{"compound": "La₂(CN₂)₃", "space_group": "R-3c", "method": "r²SCAN", "calculated band gap [eV]": 4.09}
{"compound": "KNaCl₂", "space_group": "I4₁/amd", "method": "HSE06", "calculated band gap [eV]": 6.45}
{"compound": "K₄Ti₃S₁₄", "space_group": "C2/c", "method": "HSE06", "calculated band gap [eV]": 2.18}
{"compound": "Hg₃AsSe₄Br", "space_group": "P6₃mc", "method": "HSE06", "calculated band gap [eV]": 1.91, "experiment": "band gap 2.1 eV (optical absorption)"}